Simulation summary

Within PBE, Zr2WHfSi4 [Pm] is found to have a theoretical bandgap of 0.00 eV.
Within r2SCAN+D3(BJ), CuAu-ordered InGaP2 is found to have a theoretical bandgap of 1.20 eV. As measured, Ga0.5In0.5P (alloy, F-43m) has a band gap of 1.9 eV (298 K, direct, random alloy (disordered Ga/In)).
KYHg2Cl8 [No. 8] (on the lattice of KYCd2Cl8) was studied in HSE06@PBE, where its theoretical bandgap equals 3.09 eV.
vacancy-ordered double perovskite Cs2PbCl6 was studied in HSE06@PBE, where its theoretical bandgap equals 2.55 eV.
CdTiO3 [No. 161] was studied in vdW-DF2, where its theoretical bandgap equals 2.33 eV. In the lab, CdTiO3 (Pnma) shows a band gap of 2.8 eV (powder, diffuse reflectance).
Within PBE, Cu6Zn [No. 166] (+3% biaxial strain in the (0001) plane, other dimensions held) is found to have a theoretical bandgap of 0.00 eV.
Ga4TeSe3 [No. 164] (P-3m1 order with 0% unlike pairs) was studied in rev-vdW-DF2, where its theoretical bandgap equals 0.39 eV.
fluorite MgF2 [Fm-3m] (-2% uniaxial strain along [110]) was studied in vdW-DF-cx, where its theoretical bandgap equals 6.28 eV. As measured, unstrained MgF2 (P42/mnm) has a band gap of 12.2 eV.
NbSiC2 [No. 156] was studied in optB86b-vdW, where its theoretical bandgap equals 0.00 eV.
Within GW (G0W0@PBE), Ge2SeS [No. 26] is found to have a theoretical bandgap of 1.21 eV. In experiments on Ge2SeS (alloy, Pnma), the band gap is 1.38 eV (polarised absorption and photoreflectance).
SnSiO4 [No. 5] (+1.5% biaxial strain in the (100) plane) was studied in HSE06@PBE, where its theoretical bandgap equals 4.61 eV.
Mg4ZrSnO8 [P2/m] (+3% biaxial strain in the (001) plane) was studied in HSE06@PBE, where its theoretical bandgap equals 4.90 eV.
wurtzite ZnO [No. 186] (-0.75% biaxial strain in the (0001) plane) was studied in HSE06@PBE, where its theoretical bandgap equals 2.58 eV. Measurements on unstrained ZnO (P63mc) find a band gap of 3.2 eV (300 K).
In2PAs [No. 115] (+6.75% shear strain between [001] and [100]) was studied in HSE06 (remark: doubtful: the step to a band edge, which was taken from another method's bands, may not hold here), where its theoretical bandgap equals 0.30 eV.
Mg3Zn5S7Se [No. 156] (+2% biaxial strain in the (11-20) plane) was studied in HSE06@PBE, where its theoretical bandgap equals 2.56 eV.
Within HSE06@PBE, Mo2SSe3 [No. 10] is found to have a theoretical bandgap of 1.24 eV.
Within GW (G0W0@PBE), orthorhombic GeS [No. 62] is found to have a theoretical bandgap of 1.41 eV. In the lab, it shows a band gap of 1.59 eV (single crystal, room-temperature absorption).
Within optB88-vdW, CdMnSSe [No. 8] is found to have a theoretical bandgap of 0.52 eV.
Within r2SCAN, MgSn2ZnO4 [P4mm] is found to have a theoretical bandgap of 1.60 eV.
Within PBE, IrPdGe [P4/nmm] is found to have a theoretical bandgap of 0.00 eV.
SbGaSe2Te [No. 12] (+3% biaxial strain in the (100) plane, other dimensions held) was studied in PBE+D3(BJ), where its theoretical bandgap equals 0.00 eV.
WMoO6 [No. 99] (-1% biaxial strain in the (001) plane) was studied in PBE, where its theoretical bandgap equals 0.18 eV.
Ba2OI2 [No. 72] was studied in PBE, where its theoretical bandgap equals 2.77 eV.
Within PBE, cinnabar HgTe is found to have a theoretical bandgap of 0.35 eV. Experimentally, HgTe (phase not stated) has a band gap of 0.0 eV (zero-gap material).
Co4SiGe3 [No. 146] (+1% biaxial strain in the (0001) plane) was studied in LDA, where its theoretical bandgap equals 0.00 eV.
Within HSE06, BiScO3 [R3m] is found to have a theoretical bandgap of 4.14 eV.
Within GFN1-xTB (tight binding), CSi7 [Amm2] (-1.2% biaxial strain in the (100) plane) is found to have a theoretical bandgap of 0.00 eV.
Within PBE, CdZnSnO4 [Pmc21] (at 4 GPa) is found to have a theoretical bandgap of 0.76 eV.
monoclinic WO3 [No. 14] (+2% biaxial strain in the (001) plane) was studied in LDA, where its theoretical bandgap equals 1.07 eV. Experiment gives unstrained WO3 (monoclinic I (γ-WO3), P21/c) a band gap of 2.79 eV (powder, sheet-like crystals, mainly {002} facets).
Within HSE06@PBE, tetragonal Ru2Si3 [P-4c2] is found to have a theoretical bandgap of 0.85 eV. When it is measured, the band gap is 0.44 eV (high-temperature, thermal gap).
Within LDA, Na4TiP2O9 [No. 67] (+4.5% shear strain between [010] and [100]) is found to have a theoretical bandgap of 2.77 eV.
Pd6GeSi2 [No. 189] (+3% biaxial strain in the (0001) plane) was studied in r2SCAN, where its theoretical bandgap equals 0.00 eV.